DFT results

Within r2SCAN+D3(BJ)-ATM, Ag3Cu2 (space group P4/nmm) is found to have a volume of 14.8 Å³ per atom.
Bi3SbS2Se4 (space group Pm) was studied in r2SCAN+D3(BJ)+SOC, where its volume equals 27.6 Å³ per atom.
Within PET-OMAD-S (machine-learned potential), ordered PbS0.25Te0.75 (space group C2/m, no. 12) is found to have a volume of 31.4 Å³ per atom.
Within PBEsol, antifluorite magnesium methanide is found to have a volume of 13.3 Å³ per atom.
Co2Al (space group I4/mcm, no. 140) was studied in MACE-MPA-0 (machine-learned potential), where its volume equals 12.1 Å³ per atom.
CaEuGeAs2 (space group Cm, no. 8) was studied in MACE-MPA-0 (machine-learned potential), where its volume equals 25.2 Å³ per atom.
Within SevenNet-0+D3(BJ) (machine-learned potential), Ba3SrN2FBr (space group Pm, no. 6) is found to have a volume of 24.9 Å³ per atom.
Within HSE06, CaMgC3 (space group Pmn21, no. 31) is found to have a volume of 14.6 Å³ per atom.
Within r2SCAN, ullmannite-type IrSbS is found to have a volume of 18.7 Å³ per atom. Experimentally, IrSbS (Pca21) has a volume of 18.23 Å³/atom (diffraction).
Within HSE06, CuAgHgSiS4 (space group Pc, no. 7) is found to have a volume of 21.0 Å³ per atom.
Within PBEsol, Zr2FeRuCo8 (space group P-4m2, no. 115) is found to have a volume of 12.3 Å³ per atom.
YErNi6Si4 (space group P6/mmm, no. 191) was studied in PBEsol (remark: not the ground state), where its volume equals 13.5 Å³ per atom.
ordered Sr0.5Ca2.5Ga2P4 (space group C2, no. 5) was studied in HSE06, where its volume equals 22.8 Å³ per atom.
Within PBEsol, ordered TlO3Br0.5Cl0.5 (space group R3m, no. 160) is found to have a volume of 17.4 Å³ per atom.
Within rVV10, BiRhBr6 (space group C2) is found to have a volume of 31.3 Å³ per atom.
SrPbHf2O6 (space group Cm, no. 8) was studied in PBEsol, where its volume equals 14.9 Å³ per atom.
Within PET-OMAD-S (machine-learned potential), ordered IrBiTe0.25S0.75 (space group R3, no. 146) is found to have a volume of 20.3 Å³ per atom.
distrontium silicate (space group Fddd, no. 70) was studied in PBEsol, where its volume equals 15.0 Å³ per atom.
Na6LaLuAs4 (space group C2/m) was studied in PET-OMAD-S (machine-learned potential), where its volume equals 22.7 Å³ per atom.
YAuSi (space group P-62m, no. 189) was studied in PET-OMat-S (machine-learned potential), where its volume equals 19.8 Å³ per atom. Experimentally, YAuSi (P63mc) has a volume of 20.03 Å³/atom (diffraction).
MnBeTe2 (space group Cm, no. 8) was studied in PBEsol (remark: not the ground state), where its volume equals 25.9 Å³ per atom.
CeSeF (space group P4/nmm, no. 129) was studied in SevenNet-0 (machine-learned potential), where its volume equals 20.1 Å³ per atom.
Within PBEsol, NbNiSi (space group Pnma) is found to have a volume of 13.2 Å³ per atom.
ordered Cs0.5NaLi1.5Bi (space group P3m1, no. 156) was studied in PBEsol, where its volume equals 31.7 Å³ per atom.